- Sb$_{2}$Se$_{2}$Te, nanosheet, -0.8% in-plane biaxial strain: LDA hole mass (harmonic mean over directions) 0.393 m_e, energy relative to the unstrained cell 1.150 meV/atom, mean in-plane stress, positive in tension -0.758 N/m
- Mn$_{3}$Fe$_{2}$Ni$_{5}$ in P4/mmm, no. 123: PBEsol density of states within about 0.2 eV of the Fermi level 0.969 states/eV per atom, spin polarisation near the Fermi level -63.39 %, largest spin moment on one atom 3.512 μB
- w-boron nitride in P6$_{3}$mc, no. 186, under biaxial strain of -2.4% in the (0001) plane: PBE volume 6 Å³ per atom [observed: unstrained BN (F-43m): volume 5.91 Å³/atom (diffraction)]
- BiSbTe3 in C2/m: rVV10 density of states within about 0.2 eV of the Fermi level 0.082 states/eV per atom
- ScIn$_{2}$N$_{3}$ in Cmc2$_{1}$, no. 36, uniaxial strain ε = -1% along [001]: r2SCAN+rVV10 theoretical smallest direct gap 1.974 eV
- Al$_{2}$PAs in P$\bar{4}$m2, no. 115: PBEsol volume 22 Å³ per atom
- FeCo$_{2}$Pt$_{3}$Ni$_{2}$ in P4mm, no. 99: r²SCAN density of states within about 0.2 eV of the Fermi level 0.874 states/eV per atom, spin polarisation near the Fermi level -63.77 %, largest spin moment on one atom 2.991 μB
- Ga2TeSe in R-3m, +1% biaxial strain in the (11-20) plane: PBEsol lattice constant c 19.72 Å, density 6.396 g/cm³, mean distance to the nearest neighbour 2.784 Å, shortest distance from Te to its first shell of neighbours 2.875 Å, longest distance from Te to its first shell of neighbours 2.893 Å, strain normal to the (11-20) plane -0.785 %
- LaScTe$_{3}$ in P3m1, no. 156: PBE+D3(BJ) density 4.971 g/cm³, mean distance to the nearest neighbour 2.890 Å, lattice constant a 4.565 Å, lattice constant c 10.49 Å, mean distance from the Sc site to its 4 nearest neighbours 2.800 Å
- Cu2CdGeTe4 in I-4: PET-OMAD-S (machine-learned potential) elastic constant C44 25.53 GPa
- CuAu-ordered GaAlN$_{2}$ in P$\bar{4}$m2, no. 115, under biaxial strain of +1.5% in the (110) plane: PET-OMat-S (machine-learned potential) volume 11 Å³ per atom
- Te$_{2}$MoO$_{9}$ in Cmmm, no. 65: PBE volume 15 Å³ per atom
- tantalum nitride in P6$_{3}$/mmc, no. 194: optB86b-vdW volume 11 Å³ per atom [observed: volume 9.89 Å³/atom (diffraction)]
- Ti$_{2}$SSe$_{2}$Te in Cm, no. 8, constrained to the Hf$_{2}$SSe$_{2}$Te lattice: PBE+D3(BJ) (remark: doubtful) density of states within about 0.2 eV of the Fermi level 0.238 states/eV per atom
- InAlP$_{2}$ in F$\bar{4}$3m, no. 216: B3LYP theoretical band gap 2.6 eV [observed: Al0.5In0.5P (alloy, F-43m): smallest direct gap 2.69 eV (film, 5 K)]
- CaTiO3 in P4mm, on the lattice of PbTiO3: LDA lowest optical phonon at the zone centre (negative if imaginary) 121.1 cm⁻¹, mean electronic relative permittivity 5.461, long-wavelength refractive index (mean over directions) 2.337, birefringence (extraordinary less ordinary index) -0.134 [observed: unstrained CaTiO3 (Pnma): electronic permittivity 5.7 (single crystal, infrared reflectivity fit); unstrained CaTiO3 (perovskite, Pnma): refractive index 2.3, size of the birefringence 0.017 (at 589 nm)]